Simulation summary

Task: estimate the r2SCAN+U result for MnZrF6 (space group P63/mmc).
Answer: max. atomic moment 4.28 μB, net magnetization 0.00 T and energy change from FM to the most stable non-FM ordering -1 meV per magnetic atom

Q: What does r2SCAN+U give for Na3Bi3V2O10 (space group Amm2) (remark: the magnetic order is undecided)?
A: The total magnetic moment per atom is 0.11 μB/atom.

Task: estimate the GGA-PBE result for Al5C3N (space group P63mc).
Answer: average volume per atom 11.5 Å³ per atom
As measured, Al5C3N (P63mc) has a volume of 11.22 Å³/atom (diffraction).

Q: What does r2SCAN+U give for the lithium lanthanum iron oxide LiLa2FeO6 (space group R-3, No. 148)?
A: The crystal density is 6.43 g/cc and the decomposition energy ΔEd (compound minus competing phases) is -28 meV atom⁻¹.